compound	symmetry	case	method	remark	result	observed
In6O	#166	-	hybrid DFT (HSE06)	doubtful	density of states within about 0.4 eV of the Fermi level 0.168 states/eV per atom	-
TaSe3	#11	substitutional Mg impurity at the Ta site (site 2 of 2), substituted fraction x = 1/8	rVV10	-	density of states within about 0.4 eV of the Fermi level 0.314 states/eV per atom	-
Ga3Pt4Ba2Sb	#21	-	hybrid DFT (HSE06)	-	density of states within about 0.4 eV of the Fermi level 0.314 states/eV per atom	-
Mg3ScZn8	P3m1	neutral Zn vacancy (site 1 of 4), 36-atom cell	hybrid DFT (HSE06)	-	density of states within about 0.4 eV of the Fermi level 0.281 states/eV per atom	-
AuPt2Sc3	#123	substitutional Pd impurity at the Pt site, substituted fraction x = 1/8	OFR2	-	density of states within about 0.4 eV of the Fermi level 0.629 states/eV per atom	-
Nb5Si3	Fmmm	Ir substituting for Nb (site 1 of 3), 1 in 20	DFT (PBEsol)	-	density of states within about 0.4 eV of the Fermi level 0.469 states/eV per atom	-
Sn3In2Mg3	#2	substitutional Bi impurity at the Sn site (next to 4 In, 6 Mg and 2 Sn), substituted fraction x = 1/12	hybrid DFT (HSE06)	doubtful: the cells may differ in a second way, such as a distortion that only some of them made, so their differences needn't come from the stated change	density of states within about 0.4 eV of the Fermi level 0.359 states/eV per atom	-
Bi6Sn3SbAs2	#12	-	DFT (r2SCAN)	-	density of states within about 0.4 eV of the Fermi level 0.520 states/eV per atom	-
4Hb-TaS2	#194	substitutional Rh impurity at the Ta site (site 1 of 2), substituted fraction x = 1/12	HSE06+D3(BJ)	doubtful: the cells may differ in a second way, such as a distortion that only some of them made, so their differences needn't come from the stated change	density of states within about 0.4 eV of the Fermi level 0.354 states/eV per atom	-
InCuAg4	#123	-	hybrid DFT (HSE06)	-	density of states within about 0.4 eV of the Fermi level 0.255 states/eV per atom	-
Fe3Ge	Pm-3m	-	hybrid DFT (HSE06)	-	density of states within about 0.4 eV of the Fermi level 0.272 states/eV per atom; spin polarisation near the Fermi level -3.30 %; largest spin moment on one atom 2.900 μB	ordered moment = 2.2 μB (for Fe, by magnetisation measurements)
Cu7In	Fm-3m	neutral In vacancy, 32-atom cell	DFT-LDA	-	density of states within about 0.4 eV of the Fermi level 0.295 states/eV per atom	-
Zn2Co3Ge2	#166	-	MS-PBEl	-	density of states within about 0.4 eV of the Fermi level 0.616 states/eV per atom	-
Y6PAs5	#12	substitutional Sr impurity at the Y site (site 1 of 2), substituted fraction x = 1/18	hybrid DFT (HSE06)	-	density of states within about 0.4 eV of the Fermi level 0.113 states/eV per atom	-
ZnAg2Sr	#160	neutral H at an interstitial site, 32-atom supercell	MVS	-	density of states within about 0.4 eV of the Fermi level 0.430 states/eV per atom	-
TiLaPO	#129	-	mBEEF	-	density of states within about 0.4 eV of the Fermi level 0.450 states/eV per atom	-
ZrHfY4As5P	#8	-	DFT (r2SCAN)	-	density of states within about 0.4 eV of the Fermi level 0.276 states/eV per atom; energy of mixing from Y4Hf2As5P and Y4Zr2As5P in the Cm structure -0.170 meV/atom	-
Ti3Ir2Sn3	P-62m	W substituting for Ti, 1 in 9	hybrid DFT (HSE06)	doubtful: the average over energy may be far from the value at the Fermi level itself, and can even change the other way	density of states within about 0.4 eV of the Fermi level 0.515 states/eV per atom	-
Mo3WSb6	Cm	-	DFT (r2SCAN)	-	density of states within about 0.4 eV of the Fermi level 0.449 states/eV per atom; energy of mixing from Mo2Sb3 and W2Sb3 in the C2/m structure 0.833 meV/atom	-
In7AsSb6	#8	substitutional Cd impurity at the In site (site 7 of 7), substituted fraction x = 1/21	hybrid DFT (HSE06)	-	density of states within about 0.4 eV of the Fermi level 0.131 states/eV per atom	-
infinite-layer SrCuO2	P4/mmm	Br substituting for O, 1 in 16	DFT (PBEsol)	-	density of states within about 0.4 eV of the Fermi level 0.182 states/eV per atom	-
CuNiCoTi	#216	-	DFT (r2SCAN)	-	density of states within about 0.4 eV of the Fermi level 0.546 states/eV per atom	-
Ru2Ti3	#123	neutral missing Ti atom (site 4 of 4), 40-atom supercell	DFT (PBEsol)	-	density of states within about 0.4 eV of the Fermi level 0.580 states/eV per atom	-
O3-MoLiO2	-	-	hybrid DFT (HSE06)	-	density of states within about 0.4 eV of the Fermi level 0.205 states/eV per atom	-